Computed values

When alpha-CsCl (Pm-3m) is calculated with PET-OMAD-S (machine-learned potential), the VRH shear modulus G is 10.53 GPa, the E_VRH is 26.44 GPa, the elastic stiffness c11 is 36.80 GPa, the elastic stiffness c12 is 8.63 GPa, the elastic stiffness c44 is 8.65 GPa and the VRH Poisson's ratio is 0.256. Measurements on it find a shear modulus of 10 GPa (cubic, 293 K, polycrystal average from single-crystal data), a Young's modulus of 25 GPa (cubic, polycrystal, 293 K), a C11 of 36.44 GPa (single crystal, 298 K), a C12 of 9.2 GPa (cesium chloride), a C44 of 8.04 GPa (CsCl type, single crystal, 298 K, adiabatic) and a Poisson's ratio of 0.27 (cubic, 293 K, polycrystal average from single-crystal data). We ran rSCAN on NaLi3I4 (Pm-3m) and found that its VRH shear modulus G is 12.38 GPa, its E_VRH is 30.62 GPa, its largest normal-mode wavenumber at the simulation cell's Brillouin-zone center is 171.3 cm-1, its NaI–LiI mixing energy (Fm-3m endmembers as reference) is 15.64 meV/atom, its VRH Poisson's ratio is 0.237 and its longitudinal sound velocity v_l (polycrystalline) is 3.028 km s⁻¹. When zinc blende BN is calculated with DFT (PBEsol), the VRH shear modulus G is 388.2 GPa, the E_VRH is 872.0 GPa, the elastic stiffness c11 is 792.3 GPa, the elastic stiffness c12 is 182.2 GPa, the elastic stiffness c44 is 456.2 GPa and the VRH Poisson's ratio is 0.123. In experiments on it, the shear modulus is 405 GPa (cubic (c-BN)), the Young's modulus is 900 GPa (cubic, polycrystal, sintered), the C11 is 820 GPa (cubic (c-BN)), the C12 is 190 GPa (cubic (c-BN)), the C44 is 480 GPa and the Poisson's ratio is 0.12 (cubic). When the calcium gallium carbide CaGaC (P4/nmm) is calculated with SevenNet-l3i5 (machine-learned potential) (remark: doubtful: the cell is unstable against strain in DFT), the VRH shear modulus G is 24.97 GPa, the E_VRH is 65.73 GPa, the elastic stiffness c11 is 79.28 GPa, the elastic stiffness c12 is 57.96 GPa, the elastic stiffness c13 is 32.68 GPa and the elastic stiffness c33 is 133.7 GPa. When AlScNAs (P3m1) is calculated with MACE-MPA-0 (machine-learned potential), the VRH shear modulus G is 17.75 GPa, the E_VRH is 49.76 GPa, the elastic stiffness c11 is 135.1 GPa, the elastic stiffness c12 is 91.95 GPa, the elastic stiffness c13 is 62.61 GPa and the elastic stiffness c33 is 89.82 GPa. We ran DFT (PBEsol) on antifluorite Na2Te (uniaxial strain ε = -0.8% along [110]) and found that its VRH shear modulus G is 11.73 GPa, its E_VRH is 29.59 GPa, its strain energy per atom is 0.243 meV/atom, its uniaxial stress (tension positive) is -0.239 GPa and its VRH Poisson's ratio is 0.261. We ran PET-OMAD-S (machine-learned potential) on the Ag-Pt compound AgPt (P4/mmm) and found that its VRH shear modulus G is 57.24 GPa, its E_VRH is 155.3 GPa, its largest normal-mode wavenumber at the simulation cell's Brillouin-zone center is 196.3 cm-1, its VRH Poisson's ratio is 0.357, its longitudinal sound velocity v_l (polycrystalline) is 4.003 km s⁻¹ and its speed of sound (shear waves, polycrystal) is 1.887 km s⁻¹. When VWN2 (Imm2) is calculated with PET-OMat-S (machine-learned potential), the VRH shear modulus G is 210.3 GPa, the E_VRH is 529.0 GPa, the VRH Poisson's ratio is 0.258, the longitudinal sound velocity v_l (polycrystalline) is 7.495 km s⁻¹, the speed of sound (shear waves, polycrystal) is 4.280 km s⁻¹ and the elastic-constant Debye temperature T_D is 668.5 K. When ordered In0.5Al0.5N (R-3m) is calculated with DFT (PBEsol), the VRH shear modulus G is 134.7 GPa, the E_VRH is 334.2 GPa, the elastic stiffness c11 is 411.4 GPa, the elastic stiffness c12 is 133.4 GPa and the elastic stiffness c13 is 93.28 GPa. When Sc4Sb3P (Pm-3m) is calculated with DFT (PBEsol), the VRH shear modulus G is 43.29 GPa, the E_VRH is 109.6 GPa, the largest normal-mode wavenumber at the simulation cell's Brillouin-zone center is 256.3 cm-1, the ScSb–ScP mixing energy (Fm-3m endmembers as reference) is 90.81 meV/atom, the VRH Poisson's ratio is 0.266 and the longitudinal sound velocity v_l (polycrystalline) is 5.103 km s⁻¹. We ran DFT-LDA on B1 RbCl and found that its VRH shear modulus G is 9.78 GPa, its E_VRH is 25.56 GPa, its elastic stiffness c11 is 53.87 GPa, its elastic stiffness c12 is 5.99 GPa and its elastic stiffness c44 is 4.83 GPa. As measured, RbCl (Fm-3m) has a shear modulus of 7.8 GPa, a Young's modulus of 21 GPa (cubic, polycrystal, 293 K), a C11 of 36.1 GPa (cubic, 298 K), a C12 of 6.1 GPa (rock salt, single crystal) and a C44 of 4.7 GPa (single crystal, 300 K). When In2NP (R3m) is calculated with PET-OMAD-S (machine-learned potential), the VRH shear modulus G is 34.61 GPa, the E_VRH is 91.51 GPa, the elastic stiffness c11 is 134.2 GPa, the elastic stiffness c12 is 55.05 GPa, the elastic stiffness c13 is 56.53 GPa and the elastic stiffness c33 is 170.9 GPa. We ran PET-OMAD-S (machine-learned potential) on CdZnS2 (P3m1) and found that its VRH shear modulus G is 23.24 GPa, its E_VRH is 62.39 GPa, its elastic stiffness c11 is 94.45 GPa, its elastic stiffness c12 is 50.75 GPa, its elastic stiffness c13 is 45.68 GPa and its elastic stiffness c33 is 122.7 GPa. When the Li-Cu-Al compound LiCu2Al (Fm-3m) (in the unit cell of LiAg2Al) is calculated with PET-OMAD-S (machine-learned potential), the VRH shear modulus G is 22.31 GPa, the E_VRH is 54.86 GPa, the elastic stiffness c11 is 44.63 GPa, the elastic stiffness c12 is 28.37 GPa, the elastic stiffness c44 is 42.60 GPa and the VRH Poisson's ratio is 0.229. When clausthalite (PbSe) (at 6 GPa) is calculated with DFT (PBE), the VRH shear modulus G is 32.69 GPa, the E_VRH is 85.13 GPa, the elastic stiffness c11 is 181.7 GPa, the elastic stiffness c12 is 16.80 GPa, the elastic stiffness c44 is 15.57 GPa and the VRH Poisson's ratio is 0.302. When PbSe (Fm-3m) at ambient pressure is measured, the shear modulus is 26.2 GPa (isotropic average of measured elastic constants), the Young's modulus is 64.8 GPa, the C12 is 19 GPa (300 K), the C44 is 15.91 GPa (298 K) and the Poisson's ratio is 0.291 (isotropic average of measured elastic constants). When PbSe (rock salt, Fm-3m) at ambient pressure is measured, the C11 is 123.7 GPa (298 K). We ran PET-OMAD-S (machine-learned potential) on LiF (Fm-3m) (at 10 GPa) and found that its VRH shear modulus G is 75.04 GPa, its E_VRH is 184.2 GPa, its elastic stiffness c11 is 213.0 GPa, its elastic stiffness c12 is 62.53 GPa, its elastic stiffness c44 is 74.90 GPa and its VRH Poisson's ratio is 0.228. Measurements on LiF (Fm-3m) at ambient pressure find a shear modulus of 48.5 GPa, a C11 of 113.6 GPa (295 K) and a Poisson's ratio of 0.225. Measurements on LiF (NaCl structure, Fm-3m) at ambient pressure find a C12 of 42.4 GPa (single crystal, adiabatic, extrapolated to 0 K). Measurements on LiF (cubic, Fm-3m) at ambient pressure find a Young's modulus of 116 GPa (293 K, polycrystal average from single-crystal data). Measurements on LiF (rock salt, Fm-3m) at ambient pressure find a C44 of 64.9 GPa.